{"compound": "Na₆BiSbO₈", "space_group": "P2, #3", "method": "hybrid DFT (HSE06)", "remark": "doubtful: it includes the strain energy of another functional's geometry", "mixing enthalpy with respect to P2/c Na₃BiO₄ and P2/c Na₃SbO₄ [meV per atom]": 1.186}
{"compound": "Al₃FeCo₂Ni₂", "space_group": "I4mm, #107", "method": "SevenNet-l3i5 (machine-learned potential)", "mean atomic volume [Å^3/atom]": 11.9}
{"compound": "WMoRu₆", "space_group": "P6̄m2, #187", "system": "neutral V_Ru (site 2 of 2), supercell of 24 atoms", "method": "DFT-PBEsol", "mean density of states in a window of roughly ±0.4 eV centred on EF [states/eV per atom]": 0.978}
{"compound": "In₂AlGaAs₃Sb", "space_group": "Pm, #6", "method": "PET-MAD-S 1.6 (machine-learned potential)", "polycrystalline longitudinal elastic wave velocity vl [km/s]": 4.299, "S-wave velocity of the polycrystalline material [km/s]": 2.381, "θD from the mean sound velocity [K]": 263.3}
{"compound": "CoCu", "space_group": "P-3m1", "method": "MEAM (force field)", "elastic constant C44 [GPa]": 51.59, "VRH Poisson's ratio": 0.335, "polycrystalline longitudinal elastic wave velocity vl [km/s]": 5.458, "S-wave velocity of the polycrystalline material [km/s]": 2.716, "θD from the mean sound velocity [K]": 402.2}
{"compound": "ScIn2AlN4", "space_group": "C2/m", "system": "neutral N interstitial, 32-atom cell, from the pure elements", "method": "DFT (r2SCAN)", "remark": "doubtful: it includes the strain energy of another functional's geometry", "E_form [eV]": 2.63}
{"compound": "WCu₅", "space_group": "P6₃22, #182", "method": "MACE-MPA-0 (machine-learned potential)", "remark": "without LO-TO splitting", "ω_max(Γ) [1/cm]": 221}
{"compound": "SiAl₇", "space_group": "P4/mmm, #123", "system": "Cd_Si, substitution level 1/8", "method": "MACE-MPA-0 (machine-learned potential)", "substitution energy [eV]": 0.18}
{"compound": "Al₄N₃P", "space_group": "P3m1, #156", "system": "C_N (site 3 of 3), 16.7% C substitution", "method": "DFT-PBEsol", "mean density of states in a window of roughly ±0.4 eV centred on EF [states/eV per atom]": 0.103}
{"compound": "CuPt-type PtAg", "system": "(101̄0) face, 5.7 Å thick layer", "method": "EAM (force field)", "specific surface energy [J/m^2]": 1.83}
{"compound": "alpha-Al2O3", "space_group": "R-3c", "system": "(0001) surface, 10.8 Å film", "method": "HSE06@PBE", "calculated Eg [eV]": 6.55, "expt.": "bulk Al2O3 (α, R-3c): band gap 8.7 eV (single crystal)"}
{"compound": "Zn₂SeTe", "space_group": "P3m1, #156", "system": "P_Se (site 2 of 3), substitution level 1/9", "method": "DFT-PBE", "calculated largest energy gap near the Fermi level [eV]": 0.626, "calculated energy separation between the highest filled and lowest empty states [eV]": 0.000, "expt.": "undoped ZnSe0.5Te0.5 (alloy, F-43m): band gap 2.12 eV"}
{"compound": "VCl₃", "system": "two-dimensional crystal", "method": "hybrid DFT (HSE06)", "maximum local spin moment [μB]": 1.896}
{"compound": "GaAlSbBi", "space_group": "R3m, #160", "system": "Si_Sb, substitution level 1/7", "method": "DFT-PBE", "lattice constant a [angstrom]": 4.425, "cell length c [angstrom]": 21.83, "mean dopant–neighbour distance over the 4 closest atoms [angstrom]": 2.475, "relative change in mean atomic volume [%]": -2.579}
{"compound": "RhNi₂Al₃", "space_group": "C2/m, #12", "system": "(001) face, 6.2 Å thick layer", "method": "DFT-PBEsol", "specific surface energy [J/m^2]": 1.74}
{"compound": "CdHg3Zn2Te6", "space_group": "P3m1", "system": "neutral Te vacancy (site 6 of 6), 36-atom cell", "method": "DFT-PBEsol", "average outward displacement of the defect's nearest neighbors [angstrom]": -0.484}
{"compound": "Ni₃Fe", "space_group": "I4/mmm, #139", "method": "DFT (r2SCAN)", "mean density of states in a window of roughly ±0.4 eV centred on EF [states/eV per atom]": 0.767, "DOS spin polarization near EF [%]": -63.64, "maximum local spin moment [μB]": 3.094, "expt.": "Ni3Fe (Cu3Au type (L1_2), Pm-3m): ordered moment 2.97 μB (for Fe, 298 K, neutron diffraction and magnetization)"}
{"compound": "InGa₂Al₃N₆", "space_group": "P3m1, #156", "system": "neutral V_Al (site 3 of 3), supercell of 36 atoms", "method": "DFT-PBEsol", "remark": "doubtful: the moment doesn't fit the electron count, so bands are partly filled on this k-mesh", "net spin magnetisation per cell [μB]": 2.75, "maximum local spin moment [μB]": 0.422}
{"compound": "GaAl3O6", "space_group": "R3", "system": "Si substituting for Ga, 1 in 4", "method": "DFT-PBE", "remark": "doubtful: it includes the strain energy of another functional's geometry", "substitution energy [eV]": 1.45}
{"compound": "Hf₃ZrTi₂N₆", "space_group": "P1̄, #2", "system": "Nb_Ti, substitution level 1/4", "method": "DFT (r2SCAN)", "lattice constant a [angstrom]": 3.167, "lattice constant b [angstrom]": 5.464, "cell length c [angstrom]": 8.339, "mean dopant–neighbour distance over the 6 closest atoms [angstrom]": 2.260, "relative change in mean atomic volume [%]": 0.849}
{"compound": "calcite CaCO3", "space_group": "R-3c", "method": "DFT-PBEsol", "calculated largest energy gap near the Fermi level [eV]": 5.044, "calculated energy separation between the highest filled and lowest empty states [eV]": 5.044}
{"compound": "WReO₆", "space_group": "P4/mmm, #123", "system": "neutral V_O (next to 1 Re and 1 W), supercell of 32 atoms", "method": "PBE+rVV10L", "mean density of states in a window of roughly ±0.4 eV centred on EF [states/eV per atom]": 0.256}
{"compound": "In₂SeS", "space_group": "R3m, #160", "system": "P_S (site 1 of 2), substitution level 1/8", "method": "r2SCAN+D3(BJ)", "lattice constant a [angstrom]": 3.978, "cell length c [angstrom]": 48.70, "mean dopant–neighbour distance over the 3 closest atoms [angstrom]": 2.505, "relative change in mean atomic volume [%]": -0.449}
{"compound": "Na2LiN3C3O3", "space_group": "Cm", "method": "MACE-MPA-0 (machine-learned potential)", "ΔEf [eV atom⁻¹]": -1.09}
{"compound": "YTaO₄", "space_group": "P2/c, #13", "system": "(010) face, 16.1 Å thick layer", "method": "PBE0@PBE", "calculated direct gap Eg,dir [eV]": 7.043, "expt.": "bulk YTaO4 (C2/c): optical gap 5.0 eV (single crystal, absorption edge from Tauc plots of polarized transmittance)"}
{"compound": "LuGaO₃", "space_group": "R3c, #161", "method": "MACE-MPA-0 (machine-learned potential)", "B0 [GPa]": 151}
{"compound": "BiSb3SeTe5", "space_group": "Cm", "system": "neutral Sb-on-Te antisite (site 2 of 5), 30-atom cell", "method": "PBE+D3(BJ)", "average outward displacement of the defect's nearest neighbors [angstrom]": -0.096, "greatest distance moved by any host atom [angstrom]": 0.098}
{"compound": "Mg₃Zn₂CdO₆", "space_group": "P31m, #157", "system": "(101̄0) face, 14.9 Å thick layer", "method": "DFT (r2SCAN)", "specific surface energy [J/m^2]": 1.29}
{"compound": "body-centered cubic Ta", "system": "(110) face, 11.6 Å thick layer", "method": "DFT-PBE", "work function [eV]": 4.76, "expt.": "work function 4.8 eV (bcc, (110) face)"}
{"compound": "ferroelectric LiTaO₃", "space_group": "R3c, #161", "system": "(112̄0) face, 10.3 Å thick layer", "method": "DFT-PBEsol", "IP [eV]": 6.79}
{"compound": "B2 LuAu", "system": "neutral Lu_Au, supercell of 32 atoms", "method": "DFT-PBE", "mean density of states in a window of roughly ±0.4 eV centred on EF [states/eV per atom]": 0.620}
{"compound": "LiBeAs", "space_group": "P4/nmm, #129", "system": "(100) face, 11.3 Å thick layer", "method": "DFT-PBE", "EA [eV]": 2.97}